ordered In0.75Ga0.25P (R3m)
functional: DFT-r2SCAN
theoretical band gap: 0.94 eV
observed: In0.75Ga0.25P (P63mc): band gap 1.6 eV (nanostructure, 10 K, photoluminescence assigned to band-to-band emission)

Bi2ScAlO6 (P4/mmm)
functional: DFT-HSE06
theoretical band gap: 1.92 eV

HfSn3S7Se (Pm), -1% uniaxial strain along [100]
functional: B3LYP
remark: doubtful: the step to a band edge, which was taken from another method's bands, may not hold here
theoretical band gap: 1.02 eV

ordered Zr0.5Ti0.5Si2 (F222), ε_[001] = +2%, uniaxial
functional: DFT-PBEsol
theoretical band gap: 0.00 eV

PbTi2SnO6 (P4/mmm), under 3 GPa pressure
functional: DFT-PBE
theoretical band gap: 1.18 eV

ordered Ge2.5Si0.5N4 (Pm), ε_[001] = -2%, uniaxial
functional: HSE06@PBE
theoretical band gap: 3.82 eV

GaBNP (P3m1), cell parameters taken from InBNP
functional: DFT (LDA)
theoretical band gap: 0.00 eV

MnBr2 (C2/m), under 4.5 GPa pressure
functional: DFT-r2SCAN
theoretical band gap: 2.44 eV
observed: MnBr2 (P-3m1): band gap 4.4 eV (film, 1 layer, 1.7 K, scanning tunnelling spectroscopy)

GaGe2SbS5, sheet
functional: DFT-r2SCAN
theoretical band gap: 0.62 eV

InAlN2 (R-3m)
functional: DFT-PBE
theoretical band gap: 1.99 eV
observed: Al0.5In0.5N (alloy, wurtzite, P63mc): optical gap 2.56 eV (film, sputtered on sapphire, degenerate n-type 10^20-10^21 cm-3, Burstein-Moss shifted)

wurtzite MgSe (P6_3mc), +4.5% equibiaxial strain in (11-20), other strain components zero
functional: AM05
theoretical band gap: 2.24 eV
observed: unstrained MgSe (zinc blende, F-43m): band gap 4.05 eV (300 K)

SiO2 (Cc), at 4 GPa
functional: HSE06@PBE
theoretical band gap: 7.79 eV
observed: SiO2 (quartz, P3121) at ambient pressure: band gap 9.0 eV (approximate)

Ti2NbS2Se4 (P3m1), on the lattice of Ti2VS2Se4
functional: rev-vdW-DF2
theoretical band gap: 0.00 eV

4H-SiC, initial symmetry P63mc, configuration 1
functional: DFT-PBEsol
theoretical band gap: 2.11 eV
observed: band gap 3.2 eV (4H, indirect)

ordered Mg0.5Cd0.5Se (P3m1)
functional: PBE0@PBE
theoretical band gap: 2.81 eV

ordered In0.5Ga0.5S, 2D sheet
functional: MS2
theoretical band gap: 2.43 eV

GeSi3O8 (C2)
functional: DFT-PBE
theoretical band gap: 4.34 eV

B2 TiOs (Pm-3m)
functional: TPSS
theoretical band gap: 0.00 eV
observed: band gap 0 eV (B2, a metal, no gap)

Bi2FeAlO6 (R3), ε_[1-100] = +2.4%, uniaxial
functional: SCAN
remark: not the ground state
theoretical band gap: 1.70 eV

PbCdSeTe (R3m), under 6 GPa pressure
functional: DFT-HSE06
remark: doubtful: the k-points may have missed a band edge, or a crossing of bands
theoretical band gap: 0.30 eV

ordered Ge0.75Si0.25 (P3m1), (0001) plane strained biaxially by -1.5%
functional: GFN1-xTB (tight binding)
remark: doubtful: the gap is so narrow that the bands may be crossed or inverted
theoretical band gap: 0.12 eV

TiSi3O8 (P2/m)
functional: rSCAN
theoretical band gap: 1.57 eV

Se (P21/c), -1.5% biaxial strain in the (001) plane
functional: HSE06@PBE
theoretical band gap: 1.90 eV
observed: unstrained Se (P21/c): optical gap 2.25 eV (optical absorption edge)

Mo3Co2Ni (Cmmm), cell parameters taken from Fe3Co2Ni
functional: DFT-PBE
theoretical band gap: 0.00 eV

MgZn2O3 (Cm), (100) plane strained biaxially by +1.2%
functional: DFT-PBEsol
theoretical band gap: 1.33 eV
observed: MgZn2O3 (alloy, P63mc): band gap 3.99 eV (film, optical transmission)

La3In4Cl (I4/mcm), -4.5% biaxial strain in the (100) plane
functional: DFT-PBEsol
theoretical band gap: 0.00 eV

KYS2 (R-3m), under 1 GPa pressure
functional: DFT-r2SCAN
theoretical band gap: 2.75 eV
observed: KYS2 (R-3m): band gap 4.01 eV (doped, band edge in photoluminescence excitation)

Pb2ZrTiO6 (Pmm2)
functional: DFT-HSE06
theoretical band gap: 3.68 eV

ordered In0.25Ga0.75Se (P3m1), +2% equibiaxial strain in (0001), other strain components zero
functional: HSE06+D3(BJ)
theoretical band gap: 1.00 eV

LiNbO3 (R3), ordering with R3 symmetry, 43% of pairs unlike
functional: DFT-PBE
theoretical band gap: 2.48 eV
observed: LiNbO3 (R3c): band gap 4.0 eV (approximate)

Al2NP (P-4m2), ordering with Pm symmetry, 67% of pairs unlike
functional: revPBE+D3(BJ)
theoretical band gap: 0.00 eV

ordered Hf0.25Zr0.75O2 (P-4m2), (001) plane strained biaxially by +1.5%
functional: DFT-PBEsol
theoretical band gap: 3.76 eV